C22H22N4 (P-1): theory against experiment

### Volume
| source | value | notes |
|---|---|---|
| r2SCAN+rVV10 | 8.68 Å³/atom | calculated |
| expt. | 9.10 Å³/atom | 100 K, diffraction |